DFT results

AuPd4In (Cmmm)
functional: r²SCAN+rVV10
formation energy: -0.3 eV/atom

ordered Cd0.25Hg0.25Zn0.5S (No. 1)
functional: PET-OMat-S (machine-learned potential)
bulk modulus: 59 GPa

O6PbSc2Zr (No. 155)
functional: SevenNet-0 (machine-learned potential)
remark: without LO-TO splitting
highest zone-center phonon: 685 cm-1

GeSiC (I-4m2), +3% biaxial strain in the (001) plane, other dimensions held
functional: r2SCAN
remark: doubtful
energy relative to the unstrained cell: 24.10 meV/atom

CsCaSbCl6 (P312), +1% biaxial strain in the (0001) plane, other dimensions held
functional: optB88-vdW
energy relative to the unstrained cell: 0.915 meV/atom
mean in-plane stress, positive in tension: 0.467 GPa

CoLa6Sn2 (No. 189), +1.5% biaxial strain in the (0001) plane
functional: HSE06
volume: 31 Å³/atom

anatase (titanium dioxide)
functional: HSE06
volume: 11 Å³/atom
experimental value: volume = 12.01 Å³/atom (diffraction)

AlB2-type NbB2 (P6/mmm), +1.2% biaxial strain in the (10-10) plane
functional: LDA
density of states within about 0.2 eV of the Fermi level: 0.346 states/eV per atom
mean Fermi velocity: 8.127 10⁵ m/s
energy relative to the unstrained cell: 5.402 meV/atom
mean in-plane stress, positive in tension: 7.802 GPa